First-principles data

r2SCAN gives W2AlB2 (Cmmm) (remark: with spin-orbit coupling) an energy above competing phases of 51 meV/atom.
HSE06 predicts that GaCdCuS3 (C222_1, No. 20) has a computed least direct gap of 1.89 eV, a density of 4.51 g/cm³ and an energy above competing phases of 21 meV/atom.
In experiments on GdCuW2O8 (P-1), the volume is 12.63 Å³/atom (diffraction). r²SCAN+U predicts that GdCuW2O8 (P-1) has a volume of 12.6 Å³/atom.
r2SCAN gives PtRh4Sr2B4 (Fmmm, No. 69) a volume of 14.4 Å³/atom.
Boltzmann equation in r²SCAN+rVV10, with Lu's mass set to 88.9 gives CuLu3GeSe7 (P6_3, No. 173) (temperature: 300, mass of: Lu, mass: 88.9) a share of the lattice thermal conductivity that is tunnelling between modes at 300 K by the Boltzmann equation in r2SCAN, with one element's mass changed of 23.17 %, a share of the heat-carrying phonons' scattering that is by four-phonon collisions at 300 K by the Boltzmann equation in r2SCAN, with one element's mass changed of 11.3 %, a free path beyond which half of the heat is carried at 300 K by the Boltzmann equation in r2SCAN, with one element's mass changed of 17.7 nm, a lattice thermal conductivity along a at 300 K by the Boltzmann equation in r2SCAN, with one element's mass changed of 1.09 W/(m K), a lattice thermal conductivity along b at 300 K by the Boltzmann equation in r2SCAN, with one element's mass changed of 1.09 W/(m K) and a lattice thermal conductivity along c at 300 K by the Boltzmann equation in r2SCAN, with one element's mass changed of 1.17 W/(m K).
r2SCAN gives CdPd3Sr3 (Cmcm, No. 63) a shear modulus of 20 GPa and a Young's modulus of 54 GPa.
r²SCAN+rVV10 predicts that Al3GaAs4 (P-43m, No. 215) has an energy of formation of -0.56 eV/atom.
Boltzmann equation in r²SCAN predicts that GaAg2BSe4 (I-4, No. 82) has a share of the lattice thermal conductivity that is tunnelling between modes at 300 K by the Boltzmann equation in r2SCAN of 22.00 %, a ratio of the best direction's lattice thermal conductivity to the worst's at 300 K by the Boltzmann equation in r2SCAN of 1.37, a lattice thermal conductivity in its worst direction at 300 K by the Boltzmann equation in r2SCAN of 0.56 W/(m K), a mean width of the phonons, as a share of their frequency, at 300 K by the Boltzmann equation in r2SCAN of 4.90 % and a mean lattice thermal conductivity at 300 K by the Boltzmann equation in r2SCAN of 0.69 W/(m K).
DD-r²SCANH with spin-orbit coupling gives AgCd2InSe4 (I-42m) a computed band gap of 1.35 eV.
r²SCAN+rVV10 predicts that Zn2SrP2 (P-3m1, No. 164) has an energy of formation of -0.84 eV/atom.
r2SCAN predicts that the (151) facet of Nb5Ti (Cmmm, No. 65) has a work function of 4.07 eV.
HSE06 gives VMnO4 (Imma, No. 74) a net moment of 0.00 μB/atom.